Computed values

InGa2N3 (space group Cmc2_1, No. 36) by DD-r2SCANH with spin-orbit coupling => theoretical band gap 2.7 eV
CuZn2InSe4 (space group I-42m), (102) surface by RPBE => adsorption energy of H by RPBE 0.59 eV
ordered Ba0.75Sr0.25O (space group Pm-3m, No. 221) by HSE06 => theoretical band gap 3.5 eV
Mn2O(PO4) (space group C2/c, No. 15) by r2SCAN+U => largest atomic moment 4.22 μB, magnetisation 0.00 T, lead of parallel spins over the best other order -32 meV per magnetic atom
Nb6FeRh (space group Pm-3, No. 200), neutral missing Fe atom (VFe) by r2SCAN+rVV10 => change of the net moment by a vacancy 1.58 μB
tetragonal cadmium diphosphide, Ga at the P position (GaP) by the study of a defect (r2SCAN, along one configuration coordinate) => width of the defect's emission band at half its height, at 300 K 0.23 eV, defect's Huang-Rhys factor 9.1
chalcopyrite magnesium silicon arsenide (space group I-42d, No. 122) by evGW0 => theoretical band gap 2.2 eV; vs experimental value: band gap 1.83 eV
RbMoSbO6 (space group Ima2, No. 46), (121) facet by r2SCAN => surface energy 0.9 J/m²